Simulation summary

When a 2D sheet of HfS2 (biaxially strained in plane by +3%) is calculated with PET-OMat-S (machine-learned potential) (remark: without LO-TO splitting), the highest phonon wavenumber at q = 0 (without LO–TO splitting) is 296 1/cm.
We ran PBE on fluorite-type NiSi2 (ε_[001] = -1.2%, uniaxial) (remark: without LO-TO splitting) and found that its highest phonon wavenumber at q = 0 (without LO–TO splitting) is 326 1/cm.
We ran GFN1-xTB (tight binding) on AgCuCl2 in P-4m2 (remark: doubtful: it relaxed to a cell whose proportions differ from the given one's by over 8%; without LO-TO splitting) and found that its highest phonon wavenumber at q = 0 (without LO–TO splitting) is 239 1/cm.
When PbK4CSe in R3m is calculated with PET-OMat-S+D3(BJ) (machine-learned potential) (remark: without LO-TO splitting), the highest phonon wavenumber at q = 0 (without LO–TO splitting) is 619 1/cm.
We ran r2SCAN on TaK3O8 in I-42m (biaxial ε_∥ = +1.5%, (001) plane) (remark: without LO-TO splitting) and found that its highest phonon wavenumber at q = 0 (without LO–TO splitting) is 901 1/cm. As measured, unstrained TaK3O8 (I-42m) has a highest zone-centre phonon of 833 cm⁻¹ (powder, room-temperature Raman).
We ran MACE-MPA-0 (machine-learned potential) on Ir3CoHf2Si4 in C222 (remark: without LO-TO splitting) and found that its highest phonon wavenumber at q = 0 (without LO–TO splitting) is 509 1/cm.
When ordered Ge0.875Si0.125 in Pmm2 (biaxial ε_∥ = +1.5%, (100) plane) is calculated with LDA (remark: without LO-TO splitting), the highest phonon wavenumber at q = 0 (without LO–TO splitting) is 387 1/cm.
We ran PET-OMat-S (machine-learned potential) on Zr2Si4CGe5 in P3m1 (remark: without LO-TO splitting) and found that its highest phonon wavenumber at q = 0 (without LO–TO splitting) is 558 1/cm.
We ran PET-OMat-S (machine-learned potential) on ZrW2N3 in Immm (remark: without LO-TO splitting) and found that its highest phonon wavenumber at q = 0 (without LO–TO splitting) is 688 1/cm.
When CuPt-ordered Ga2PAs in R3m is calculated with PET-OMAD-S (machine-learned potential) (remark: without LO-TO splitting), the highest phonon wavenumber at q = 0 (without LO–TO splitting) is 347 1/cm.
We ran GFN1-xTB (tight binding) on ordered GaP0.25As0.75 in Amm2 (biaxial ε_∥ = +3%, (001) plane) (remark: without LO-TO splitting) and found that its highest phonon wavenumber at q = 0 (without LO–TO splitting) is 277 1/cm.
We ran PET-OMAD-S (machine-learned potential) on TaTiSi2 in Cmmm (remark: without LO-TO splitting) and found that its highest phonon wavenumber at q = 0 (without LO–TO splitting) is 389 1/cm.